First-principles data

According to LDA, Ni2In3 (P-3m1) (+0.5% (11-20) biaxial strain) has a calculated band gap of 0.00 eV. At the GGA-PBE level, WMo (Ama2) (+1.2% strain applied along the [010] axis) shows a volume of 16.3 Å³ per atom. According to PET-OMAD-S (machine-learned potential), HfZr2CN2 (C2) (C2 order with 56% unlike pairs) has a volume of 12.0 Å³ per atom. According to PBE+D3(BJ), ScSbSeTe2 (R3m) (-1% (0001) biaxial strain) has a strain normal to the (0001) plane of 0.753 %. According to GFN1-xTB (tight binding), a 2D sheet of Zr2SSe3 (at the lattice parameters of Mo2SSe3) has a calculated band gap of 0.34 eV. According to GLLB-SC, WTeMo2O12 (P4) (-0.75% (100) biaxial strain) (remark: doubtful) has a mean electron effective mass of 0.37 electron masses. At the GGA-PBE level, YGaAl2O6 (R32) (remark: doubtful) shows a hole mass (harmonic mean over directions) of 0.802 m_e. According to PET-OMat-S (machine-learned potential), huntite-type LaFe3B4O12 (+1.5% biaxial (0001) strain at constant perpendicular cell length) (remark: not the ground state) has an energy relative to the unstrained cell of 6.580 meV/atom and a mean in-plane stress, positive in tension of 6.429 GPa. At the GGA-PBEsol level, AgGaTe2 (I4/mcm) shows a volume of 25.2 Å³ per atom. In experiments on AgGaTe2 (I-42d), the volume is 29.51 Å³/atom (diffraction). At the GGA-PBEsol level, InGaN2 (Cm) (+2.4% biaxial strain in the (010) plane, other dimensions held) shows a mean distance to the nearest neighbour of 2.029 Å, a shortest distance from N to its first shell of neighbours of 1.974 Å and a longest distance from N to its first shell of neighbours of 2.235 Å. At the r²SCAN level, WMoN2 (P3m1) shows a density of states within about 0.4 eV of the Fermi level of 0.374 states/eV per atom. According to rev-vdW-DF2, Sn3SiGe4 (P-43m) has a volume of 28.0 Å³ per atom. At the HSE06@PBE level, Y2TaNbO8 (P-4m2) (-1.5% biaxial (100) strain at constant perpendicular cell length) shows a calculated smallest direct gap of 4.358 eV. At the GGA-PBEsol level, CdZn3O4 (P3m1) shows a volume of 12.9 Å³ per atom. At the LDA level, β-MoSi2 (P6222) shows an elastic constant C44 of 152.4 GPa, a Poisson's ratio (Hill average) of 0.212, a longitudinal speed of sound in a polycrystal of 8.293 km/s, a transverse speed of sound in a polycrystal of 5.014 km/s and an elastic Debye temperature of 701.6 K. Measurements on MoSi2 (I4/mmm) find a Debye temperature of 684 K. Measurements on MoSi2 (tetragonal, I4/mmm) find a Poisson's ratio of 0.165 (298 K, about 95% dense, 5.966 g/cc). According to PBE+U, CaCoV2O7 (P21) has a largest spin moment on one atom of 2.910 μB. At the GGA-PBEsol level, Mg2TiGeO6 (R3) (P = 10 GPa) shows a mean electron effective mass of 1.48 electron masses. At the GGA-PBEsol level, Na3CaYSe4 (P-43m) shows a lattice constant a of 6.481 Å, a density of 3.134 g/cm³ and a mean distance to the nearest neighbour of 2.792 Å. At the PET-OMat-S (machine-learned potential) level, In5AlSbPAs4 (Pm) shows a bulk modulus of 49 GPa. At the rev-vdW-DF2 level, TaMoSe2Te2 (P-6m2) (+3.6% biaxial (0001) strain at constant perpendicular cell length) (remark: doubtful) shows an energy relative to the unstrained cell of 22.67 meV/atom. At the GGA-PBE level, TiNb2N3 (C2/m) shows a calculated band gap of 0.00 eV. At the HSE06@PBE level, InPO3 (R3m) shows a calculated smallest direct gap of 2.134 eV. At the LDA level, rock-salt LaN (Fm-3m) (+2.4% uniaxial strain along [001]) shows an energy relative to the unstrained cell of 5.507 meV/atom and a uniaxial stress, positive in tension of 4.265 GPa. According to GGA-PBEsol, Mn3Co5 (Im-3m) has a formation energy of 0.06 eV per atom.